NaCl-type SnS: calculated and measured properties

Lattice constant a. Calculations give 5.891 Å with rVV10, 5.739 Å with PBEsol, 5.69 Å with LDA, 5.81 Å with r2SCAN, 5.78 Å with r2SCAN+rVV10 and 5.843 Å with PBE. Experiment gives 5.8 Å (diffraction).

Volume. Calculations give 23.63 Å³/atom with PET-OMAD-S (machine-learned potential), 23.03 Å³/atom with LDA, 25.14 Å³/atom with MACE-MPA-0 (machine-learned potential), 27.36 Å³/atom with BLYP, 23.76 Å³/atom with WC, 25.02 Å³/atom with SevenNet-0 (machine-learned potential), 23.63 Å³/atom with PBEsol, 24.48 Å³/atom with r2SCAN, 24.97 Å³/atom with PBE, 23.95 Å³/atom with vdW-DF-cx, 25.55 Å³/atom with rVV10, 24.33 Å³/atom with HSE06, 25.94 Å³/atom with revPBE and 24.53 Å³/atom with vdW-DF3-opt2. Measurements give 24.39 Å³/atom (diffraction).